DFT results

crystal	symmetry	system	functional	remark	result	expt.
orthorhombic Sc2TaPO8	Cmmm	at 6 GPa	hybrid DFT (HSE06)	-	lattice constant a 6.382 Å; lattice constant b 6.559 Å; lattice constant c 5.923 Å; density 5.757 g/cm³; mean distance to the nearest neighbour 1.814 Å; mean distance from the Sc site to its 6 nearest neighbours 2.069 Å	-
cubic SrGeF6	Fm-3m	-	PBEsol+D3(BJ)-ATM	doubtful	hole mass (harmonic mean over directions) 6.207 m_e	-
RbNa2Bi	Pmmn	-	vdW-DF-cx	doubtful: it includes the strain energy of another functional's geometry	energy relative to the Fm-3m structure 18.37 meV/atom	-
tetragonal TaCo	P4/nmm	-	DFT (PBEsol)	doubtful: it relaxed to a cell whose proportions differ from the given one's by over 8%	density of states within about 0.2 eV of the Fermi level 1.219 states/eV per atom; mean Fermi velocity 2.634 10⁵ m/s; spin polarisation near the Fermi level -13.09 %; largest spin moment on one atom 0.157 μB	-
monoclinic Rb2AgTlF6	C2/m	+2% uniaxial strain along [100], other dimensions held	DFT (PBEsol)	-	electron effective mass 0.51 electron masses	-
Pt3PdSe8	R-3m	on the lattice of Pt3PdS8	BEEF-vdW	-	density of states within about 0.4 eV of the Fermi level 0.331 states/eV per atom	-
36H-SiC	-	+1% biaxial strain in the (0001) plane, other dimensions held	DFT (PBEsol)	without LO-TO splitting	highest zone-center phonon 936 cm⁻¹	unstrained SiC (3-layer polytype, F-43m): highest zone-centre phonon = 795 cm⁻¹ (Raman)
orthorhombic Mg2Ge	Pnma	-	optB88-vdW	doubtful: it includes the strain energy of another functional's geometry	energy relative to the Fm-3m structure 73.50 meV/atom	-